1. Ba$_2$SrAl$_2$SnO$_9$ (No. 164), +1.5% biaxial strain parallel to (0001): DFT-PBEsol (remark: doubtful: the average over energy may be far from the value at the Fermi level itself, and can even change the other way) DOS near E$_F$ (about ±0.4 eV) 0.691 states/eV per atom
2. Ca$_3$Sc$_3$Si$_2$TaO$_{14}$ (No. 150): DFT-r2SCAN cell volume per atom 13.1 Å^3/atom
3. LaMnGe (No. 59), FM configuration: HISS DOS near E$_F$ (about ±0.4 eV) 0.370 states/eV per atom, spin polarization near E$_F$ -66.44 %, largest local spin magnetic moment μ$_{spin}$ 4.032 μ_B [experiment: LaMnGe (P4/nmm): ordered moment = 2.41 μB (for Mn, 280 K, neutron powder diffraction)]
4. W2MnPd9 (P4/mmm): DFT-PBEsol lowest optical-branch frequency at the BZ center (negative for an imaginary mode) 68.61 cm⁻¹